Compound  Symmetry  System  Functional  Remark  Result  experimental value
Ta3CN2  Ima2  -  r2SCAN  -  length of lattice vector a 5.851 Å; cell length b 9.041 Å; c 5.271 Å; density ρ 13.88 g/cm^3; mean NN distance 2.087 Å  -
Mn2SnS4  Cmmm  -  r2SCAN  -  mean atomic volume 20 Å3/atom  -
Ba2AuP  Fm-3m  +1.5% biaxial strain in the (111) plane  HSE06  -  theoretical bandgap energy 1.0 eV  -
SrScPd2Al  I-4m2, no. 119  -  MACE-MPA-0 (machine-learned potential)  -  formation energy from the elements -0.7 eV per atom  -
CrB-type YSi  Cmcm  -4.5% uniaxial strain along [010], other dimensions held  CHGNet 0.3.0 (machine-learned potential)  -  elastic strain energy 17.41 meV atom⁻¹; uniaxial stress (+ tensile, − compressive) -6.360 GPa  -
dicobalt silicide  Fm-3m, no. 225  ε_biax = +2% in the (001) plane  HSE06  without LO-TO splitting  maximum zone-center phonon frequency (no LO-TO splitting) 433 1/cm  -
TiNi2Al9  P-1, no. 2  -  PET-OMat-S (machine-learned potential)  -  Debye temperature derived from elastic moduli 471.9 K  -
In3GaSe4  R3m, no. 160  uniaxial [11-20] strain of -0.8%  MACE-MPA-0+D3(BJ) (machine-learned potential)  -  elastic strain energy 0.347 meV atom⁻¹; uniaxial stress (+ tensile, − compressive) -0.487 GPa  -
NbMoSe3Te  P3m1, no. 156  -  r2SCAN  -  electronic DOS in a window of about ±0.2 eV centered on the Fermi energy 0.507 states/eV per atom  -
InSc2Al2N5  Imm2, no. 44  -  SG4  -  m_e* 0.72 m_e  -
potassium hexafluorotantalate(V)  R-3m, no. 166  -  r2SCAN  -  mean atomic volume 16 Å3/atom  -
hafnium trisulphide  P21/m, no. 11  under uniaxial strain of +3% in the [100] direction, other dimensions fixed  MS2  -  theoretical minimum direct band gap 1.344 eV  HfS3 (monoclinic ZrSe3-type, P21/m): smallest direct gap = 2.3 eV (nanostructure, UV-vis-NIR absorption)